We ran revPBE+D3 on CsPbI2Br (space group Pmmm) (started as P21/m) and found that its average volume per atom is 47 Å³/atom. In experiments on CsPbI2Br (P21/m), the volume is 48.16 Å³/atom (295 K, diffraction).
When Co5Ag6Cu (space group P3m1) is calculated with PBE, the a-axis lattice constant is 2.744 Å, the lattice constant c is 26.89 Å, the volumetric mass density is 9.520 g/cm³, the average nearest-neighbor distance is 2.627 Å, the shortest bond length from Cu to its first coordination sphere is 2.744 Å and the longest Cu–X distance (X = first-shell neighbor) is 2.762 Å.
We ran r2SCAN on Pt3Ga7 (space group Im-3m) (remark: doubtful) and found that its D(E) averaged from about 0.4 eV below to about 0.4 eV above E_F is 0.253 states/eV per atom.
When CdMgPt4 (space group P-6) is calculated with SevenNet-0 (machine-learned potential), the G_H is 29.97 GPa, the Young's modulus (Voigt–Reuss–Hill average) is 84.53 GPa, the C11 is 190.9 GPa, the C12 is 127.4 GPa, the C13 is 138.0 GPa and the C33 is 234.1 GPa.